Calculated properties

MS-B86bl gives Ta2Ru (P-3m1) a DOS within ~0.2 eV of EF of 0.380 states/eV per atom.
SevenNet-0 (machine-learned potential) predicts that MgBi2HfO6 (R3) has a polycrystalline shear modulus in the Voigt-Reuss-Hill approximation of 41.27 GPa, an aggregate Young's modulus Y (VRH) of 106.6 GPa, an elastic stiffness coefficient c11 of 172.5 GPa, an elastic stiffness coefficient c12 of 85.48 GPa, an elastic stiffness coefficient c13 of 39.53 GPa and an elastic stiffness coefficient c33 of 121.3 GPa.
HSE06 hybrid DFT gives CsNaS (P-6m2) a cell length a of 4.702 angstrom, a cell parameter along the c axis of 5.109 angstrom, a density of 3.191 g/cm^3 and an average nearest-neighbour interatomic distance of 3.052 angstrom.
HSE06 hybrid DFT gives MgTi2Zn (P4mm) (at the lattice parameters of MgSc2Zn) a DOS within ~0.2 eV of EF of 0.585 states/eV per atom and a mean carrier speed at the Fermi energy of 3.816 10⁵ m/s.
TASK gives MgAg2Al2 (C2/m) ((001) in-plane biaxial strain of +3.6%) a DOS within ~0.2 eV of EF of 0.210 states/eV per atom.
HSE06 hybrid DFT gives InAu2Sb (Pm) (remark: doubtful: it relaxed to a cell whose proportions differ from the given one's by over 8%) a bulk modulus B of 80 GPa.
HSE06 hybrid DFT gives In2GeO (I-42d) a cell volume per atom of 22 Å³/atom.
BLYP+SOC gives AcSCl (F-43m) ((111) in-plane biaxial strain of +1%) a lowest q = 0 optical phonon frequency ν_opt (minus sign if imaginary) of 126.9 cm^-1.
HSE06 hybrid DFT predicts that Na2MgC2O6 (R-3m) has a calculated E_gap of 5.5 eV.
HSE06 hybrid DFT gives Cs3Au2I (Immm) (ε_[001] = -1%, uniaxial) a lowest q = 0 optical phonon frequency ν_opt (minus sign if imaginary) of 26.57 cm^-1.
DFT (PBEsol) predicts that NiGe (Pmmn) (remark: without LO-TO splitting) has a highest optical phonon frequency at Γ of 277 cm^-1.
HISS gives SrYAgSe3 (Cmcm) a cell volume per atom of 26 Å³/atom.
HSE06 hybrid DFT gives AsP3 (R3) a calculated Eg^dir of 2.137 eV.
DFT-LDA predicts that Pb3SnSeTe3 (P4/mmm) has a formation energy of -0.4 eV atom⁻¹.
r²SCAN+SOC gives SrMo2SiGeC (P4mm) a cell volume per atom of 17 Å³/atom.
DFT-LDA gives AsSeI (P21/m) an effective mass of electrons of 0.18 mₑ.
OFR2 predicts that AlB2-type MnB2 (P6/mmm) (+2.25% shear strain between [0001] and [11-20]) has a DOS within ~0.4 eV of EF of 0.208 states/eV per atom, a highest spin moment of any atom of 2.510 μB, a ΔE vs. the undeformed cell of 1.564 meV atom⁻¹ and a stress in shear of 2.891 GPa. In the lab, unstrained MnB2 (P6/mmm) shows an ordered moment of 2.6 μB (powder, for Mn, neutron diffraction).
MACE-MPA-0 (machine-learned potential) predicts that Si6GeC5 (P31m) (+3% shear strain between [1-100] and [0001]) (remark: without LO-TO splitting) has a highest optical phonon frequency at Γ of 705 cm^-1.
DFT-LDA predicts that PtS2 (P63mc) has a cell volume per atom of 18 Å³/atom. As measured, PtS2 (P-3m1) has a volume of 18.26 Å³/atom (diffraction).
PET-OMAD-S (machine-learned potential) predicts that CaTiN2 (Pmmn) has a cell volume per atom of 13 Å³/atom. As measured, it has a volume of 13.41 Å³/atom (293 K, diffraction).
PBEsol+SOC predicts that Co3NiGeSi3 (R3) has a DOS within ~0.2 eV of EF of 0.396 states/eV per atom.
LDA (VWN) gives Ca2PdSi (Amm2) a DOS within ~0.2 eV of EF of 0.612 states/eV per atom and a mean carrier speed at the Fermi energy of 3.966 10⁵ m/s.
r2SCAN meta-GGA predicts that SrCuNiZn2 (Cmcm) (at the lattice parameters of SrNiAuZn2) has a calculated E_gap of 0.0 eV.
r2SCAN meta-GGA predicts that YNiB2 (Amm2) (ε_[100] = +1.5%, uniaxial) has a maximum distance from Y to its first-shell neighbors of 3.150 angstrom and a mean transverse strain ε_trans of -0.247 %.